Calculated properties

Ir1 Nb2 Ti3 (R-3m, #166) by HISS → D(E) averaged from about 0.2 eV below to about 0.2 eV above EF 0.582 states/eV per atom
δ-Ga2O3 by DFT-PBEsol → static dielectric constant κ 13.0; vs lab value: Ga2O3 (C2/m): static permittivity = 10 (approximate)
Ga1 In1 Y1 (P3m1, #156) by DFT-PBEsol → cell volume per atom 22.1 Å^3/atom
KLuO2 (P63/mmc) by WC → calculated direct band gap 3.608 eV
Cd1 Hg5 S2 Se4 (P1, #1), under biaxial strain of -1% in the (001) plane by PET-MAD-S 1.6 (machine-learned potential) → lowest ω_opt(Γ) (< 0 if imaginary) 18.30 1/cm
Ga2 Mg1 N4 Pb1 (I-42m, #121) by DFT-PBEsol → calculated bandgap energy 0.53 eV
FrK3Br4 (Cmmm) by r2SCAN+D3(BJ)+SOC → cell volume per atom 39.1 Å^3/atom
Sr2CaAu (P4mm) by DFT-PBEsol → cell volume per atom 35.5 Å^3/atom
Ba2 Ge1 (Fm-3m, #225) by PET-OMAD-S (machine-learned potential) → isotropic shear modulus μ (Hill approximation) 13.51 GPa, E_VRH 33.63 GPa, elastic modulus C11 52.22 GPa, elastic modulus C12 6.74 GPa, elastic modulus C44 9.41 GPa, Γ-point frequency of the computational cell's topmost phonon branch 114.9 1/cm
3R-WS2 (R3m, #160), under biaxial strain of +4.5% in the (0001) plane by PET-OMat-S+D3(BJ) (machine-learned potential) → direction-averaged lattice contribution to the thermal conductivity at 300 K 77.86 W/(m K), κL (⊥ c, 300 K) 115.3 W/(m K), lattice thermal conductivity κL along c at 300 K 2.921 W/(m K), Tr(κL)/3 at 300 K with zero isotopic mass variance 98.33 W/(m K); vs lab value: unstrained WS2 (P63/mmc): thermal conductivity = 53 W/(m K) (bilayer), thermal conductivity = 124 W/(m K) (in the basal plane, 295 K), thermal conductivity = 1.7 W/(m K) (along c, 295 K)
Ge2 Nb1 Ti1 Y2 (P-4m2, #115) by PET-OMat-S (machine-learned potential) (remark: without LO-TO splitting) → highest optical phonon frequency at Γ 258 1/cm
NiAu2CuSn2 (Immm) by DFT-r2SCAN → lowest ω_opt(Γ) (< 0 if imaginary) 51.00 1/cm